Calculated properties

crystal  symmetry  case  lab value  functional  remark  result
orthorhombic VO  Pmmn  -  VO (Fm-3m): density 5.758 g/cm³  r2SCAN+U+rVV10  -  volumetric mass density 5.61 g/cm3; decomposition energy (negative if stable) -12 meV per atom
double perovskite Ba₂InTaO₆  -  -  -  r²SCAN  -  V/N 14.3 Å³ per atom
monoclinic Nb₃Se₄S₂  C2/m  -  -  r2SCAN+rVV10  -  bulk modulus 42 GPa
Er2FeOs3  P63/mmc  -  -  r²SCAN  -  volumetric mass density 15.43 g/cm3; decomposition energy (negative if stable) 8 meV per atom; total density of states (TDOS) at EF 0.69 per eV per atom
tetragonal Ti₄ZnAl₁₁(114) slab  P4/mmm  -  -  r²SCAN  -  surface energy σ 1.23 J m-2
orthorhombic Mg₂CdS₃  Fdd2  -  -  r2SCANh  -  computed minimum direct energy gap 3.68 eV; computed band gap including spin-orbit coupling 3.66 eV; volumetric mass density 3.03 g/cm3; decomposition energy (negative if stable) 22 meV per atom
monoclinic W₁₅IrB₁₆  C2  isolated Ir impurity  -  r²SCAN  -  dissolution energy of the dopant 1.01 eV; dopant ΔH_sol at saturation 1.41 eV; change in supercell volume induced by a single dopant atom 0.3 Å3; binding energy E_bind between a dopant atom and a vacancy 0.41 eV
α-NaFeO2-type SrHfN₂(101̄4) slab  -  -  -  r2SCAN+rVV10  -  surface energy σ 1.03 J m-2
tetragonal AgCuHgGeTe₄  I4̄  -  -  HSE06  -  computed band gap 0.22 eV
epsilon-AuSn₂  -  -  volume 23.88 Å³/atom (diffraction)  r2SCAN+rVV10  -  V/N 24.2 Å³ per atom
monoclinic Ag₁₆In₁₅AsSe₁₆S₁₆  C2  -  -  HSEsol  -  net magnetization 0.00 μB per atom
orthorhombic Na₇Sr₈Mn₈CuH₄₈  Imm2  -  -  r²SCAN  the magnetic order is undecided  net magnetization 0.11 μB per atom
C3AsN3F8  C2/c  -  -  r²SCAN  -  r2SCAN high-frequency relative permittivity 2.15
chalcopyrite CuBS₂  -  -  -  HSE06 with spin-orbit coupling where it matters, averaged at 300 K, over all directions  -  ⟨mh*⟩ (HSE06) 0.91 m_0
orthorhombic Zr₃SiC(011) slab  Cmcm  -  -  r²SCAN  -  electron work function 3.64 eV
cubic Y₃AgN  Pm3̄m  -  -  r²SCAN  -  net magnetization 0.25 μB per atom